Computed values

At the DFT (PBEsol) level, MoP (molybdenum phosphide) (P-6m2) shows an electronic DOS in a window of about ±0.2 eV centered on the Fermi energy of 0.388 states/eV per atom, an average vF of 6.271 10⁵ m/s, a GH of 145.6 GPa, a VRH-averaged elastic modulus E of 362.9 GPa, a C11 of 365.9 GPa and a C12 of 131.2 GPa.
At the PET-OMat-S (machine-learned potential) level, Ge₈S₃SeTe₄ (R-3m) shows a lowest q = 0 optical phonon frequency ν_opt (minus sign if imaginary) of -119.5 cm^-1.
According to HSE06 hybrid DFT, NiCuZnAl (F-43m) has an atomic volume of 12 Å³ per atom.
At the DFT-LDA level, SrO2 (Immm) shows an atomic volume of 14 Å³ per atom. As measured, SrO2 (I4/mmm) has a volume of 13.76 Å³/atom (diffraction).